Computed values

Within DFT (PBEsol), the (11-20) surface of MgPbSSe (space group R3m) (film thickness 4.0 Å) is found to have an electron affinity of 2.85 eV.

Within DFT (PBEsol), the (111) surface of bcc gold (film thickness 9.4 Å) is found to have a density of states within about 0.2 eV of the Fermi level of 0.348 states/eV per atom.

Within DFT (PBEsol), the (100) surface of MgCd4Se2Te3 (space group I-4m2) (9.0 Å film) is found to have a surface energy of 0.31 J/m2.

Within DFT (PBE), AuAg5In2O4 (space group Pm) is found to have a volume of 20.1 Å³/atom.

The V_{Co}^{0} defect in a sheet of CrCoS2Br2 (36-site supercell, all Δμ = 0 relative to the elemental phases) was studied in SevenNet-l3i5 (machine-learned potential), where its formation energy equals 1.27 eV.

The Sn_{Al} defect in AlInTe3 (space group R-3) (1 in every 6 substituted) was studied in SevenNet-l3i5 (machine-learned potential), where its substitution energy equals 0.61 eV.

The Se_{S}^{0} defect in Cd2SSe (space group R-3m) (simulation box of 28 atoms) was studied in DFT (PBE), where its density of states within about 0.4 eV of the Fermi level equals 0.121 states/eV per atom.

Within HSE06@PBE, a sheet of GaTe (space group R3m) (3 layers) is found to have a calculated smallest direct gap of 1.704 eV. In experiments on GaTe (P63/mmc), the smallest direct gap is 1.45 eV (film, optical transmission).

The V_{Ga}^{0} defect in GaInCu2O4 (space group P-3m1) (simulation box of 32 atoms) was studied in DFT (PBEsol), where its net spin moment of the cell equals 3 μB and its largest spin moment on one atom equals 0.218 μB.

The (001) surface of stishovite (SiO2) (space group P42/mnm) (8.1 Å film) was studied in r2SCAN meta-GGA, where its calculated band gap equals 3.30 eV. As measured, bulk SiO2 (P42/mnm) has an optical gap of 8.75 eV (single crystal, 290 K, optical absorption threshold).

Within HSEsol, the (10-10) surface of indium nitride (film thickness 9.2 Å) is found to have an electron affinity of 4.68 eV. As measured, InN (P63mc) has an electron affinity of 5.8 eV.

Within DFT (PBEsol), CsRb3H4 (space group Pm-3m) is found to have a mean electronic relative permittivity of 3.044, a long-wavelength refractive index (mean over directions) of 1.745 and a birefringence (extraordinary less ordinary index) of 0.000.

Within DFT (PBE), the (001) surface of CrTe (space group Fm-3m) (8.6 Å film) is found to have a mean distance to the nearest neighbour of 2.808 Å, a distance between the film's outermost nuclei of 5.669 Å and a shortest distance between two atoms of 2.782 Å.

Within r2SCAN meta-GGA, HfRh3 (space group Pm-3m) is found to have a lattice constant a of 3.913 Å. Experiment gives it a = 3.916 Å (Cu3Au type).

The (010) surface of NiSi (space group Pmmn) (11.4 Å film) was studied in DFT (PBE), where its mean distance to the nearest neighbour equals 2.329 Å, its distance between the film's outermost nuclei equals 9.870 Å and its shortest distance between two atoms equals 2.280 Å.

The (11-20) surface of MgZnTe2 (space group R3m) (4.4 Å film) was studied in DFT (PBE), where its ionization energy equals 5.58 eV.

InSrAs (space group P3m1) was studied in DFT (PBEsol), where its lattice constant a equals 4.283 Å and its lattice constant c equals 5.492 Å.

A thin (001)-oriented layer of indium(I) iodide (around 12 angstroms thick, outermost indium swapped out for potassium) was studied in HSEsol, where its electron affinity equals 2.24 eV.

Within rVV10, a sheet of GeBi2Te4 (space group R-3m) (2 layers) is found to have a mean distance to the nearest neighbour of 3.086 Å, a height between the outermost atoms of 25.18 Å and a mean spacing of the layers of 14.01 Å.

Within DFT (PBE), PbSi2Ge3 (space group I-4m2) is found to have a lattice constant a of 4.117 Å, a lattice constant c of 17.86 Å, a density of 5.279 g/cm³, a mean distance to the nearest neighbour of 2.501 Å and a shortest distance between two atoms of 2.457 Å.

The (110) surface of CuNi (space group Pm-3m) (film thickness 7.9 Å) was studied in DFT-LDA, where its work function equals 5.27 eV.

The (11-20) surface of CoRh (space group R-3m) (film thickness 7.9 Å) was studied in DFT (PBE), where its work function equals 4.39 eV.

Within DFT (PBE), the (11-20) surface of CuPt-ordered In2SbAs (space group R3m) (9.1 Å film) is found to have an ionization energy of 4.73 eV.

Within DFT-LDA, Sn3Ge3Si2 (space group Fmm2) is found to have a volume of 25.1 Å³/atom.